DFT results

Within DFT-PBEsol, the (110) facet of rocksalt LuS (11.3 Å thick film) is found to have a mean nearest-neighbour distance of 2.617 angstrom, a film thickness measured between the outermost atomic centers of 9.555 angstrom and a shortest interatomic distance d_min of 2.554 angstrom. CuAu-ordered Ga2PAs in P-4m2 was studied in HSE06@PBE, where its computed largest eigenvalue gap in the neighborhood of the Fermi level equals 1.554 eV and its computed energy of the lowest unoccupied state relative to the highest occupied state equals 1.554 eV. In experiments on Ga2PAs (alloy, F-43m), the band gap is 2.0 eV (300 K).